Calculated properties

crystal, space group, case, theory, remark, result, measured
Al4NP2Sb, "P3m1, #156", -, r2SCAN+SOC, -, ΔE_f -0.46 eV per atom, -
TaSi4C5, "Cm, #8", -, HSE06 hybrid DFT, -, atomic volume 11.1 A^3/atom, -
Ag4CuAl5, "P-6m2, #187", -, HSE06 hybrid DFT, -, lowest optical-branch frequency at the BZ center (negative for an imaginary mode) 35.41 1/cm, -
ordered HgSe0.75Te0.25, "R3m, #160", "(11-20) biaxial strain, ε = +2.4%", HSE06 hybrid DFT, -, atomic volume 31.8 A^3/atom, -
niobium disilicide, "Cmcm, #63", -, r2SCAN+SOC, -, density of electronic states g(E) within roughly 0.2 eV on either side of the Fermi level 0.379 states/eV per atom, -
Hf3Zn2In, "P4/mmm, #123", uniaxial strain ε = +0.5% along [001], HSE06 hybrid DFT, -, calculated E_gap 0.00 eV, -
BaBiAsO6, "P312, #149", -, DFT (PBEsol), -, "lowest optical-branch frequency at the BZ center (negative for an imaginary mode) 89.58 1/cm; ⟨ε_∞⟩ 4.221; n_avg (long-wavelength limit, mean over directions) 2.054; n_e − n_o -0.328", -
Sn3Ge3SeSTe4, "Cm, #8", -, r2SCAN meta-GGA, -, ΔE_f -0.18 eV per atom, -
CdZn2Te3, "P3m1, #156", -, HSE06 hybrid DFT, -, mass per unit volume 5.576 g/cm3; average nearest-neighbor distance 2.687 Å; a-axis lattice constant 4.438 Å; length of lattice vector c 10.93 Å; mean distance between the cadmium site and the 4 closest atoms 2.798 Å, -
Sc3Pb, "Pm-3m, #221", -, PET-OMat-S (machine-learned potential), -, lowest optical-branch frequency at the BZ center (negative for an imaginary mode) 121.2 1/cm, -
VPt5, Cmmm, -, r2SCAN meta-GGA, -, magnetization M 0.21 μB per atom, -
Li2CuSbS4, I-4, -, DFT (PBEsol), -, calculated E_gap 0.89 eV, -
MgY2ScAs, "P4/mmm, #123", -, r2SCAN meta-GGA, -, density of electronic states g(E) within roughly 0.2 eV on either side of the Fermi level 0.941 states/eV per atom, -
mercury selenide, "Pnma, #62", "(100) biaxial strain, ε = -1.5%", PET-OMAD-S+D3(BJ) (machine-learned potential), doubtful: it relaxed to a cell whose proportions differ from the given one's by over 8%; without LO-TO splitting, ω_max(Γ) 197 1/cm, unstrained HgSe (F-43m): highest zone-centre phonon 132 cm⁻¹ (far-infrared reflectivity)
ScZnGa2, "R-3m, #166", -, DFT-LDA, -, density of electronic states g(E) within roughly 0.2 eV on either side of the Fermi level 0.367 states/eV per atom; Fermi velocity averaged over the Fermi surface 5.594 10⁵ m/s, -
Al3GaN2PAs, "Cm, #8", -, DFT (PBEsol), -, density of electronic states g(E) within roughly 0.4 eV on either side of the Fermi level 0.161 states/eV per atom; max. Γ phonon freq. (computed cell) 561.5 1/cm; ΔE_mix vs. I-42m Ga4N2PAs and I-42m Al4N2PAs -3.305 meV atom⁻¹, -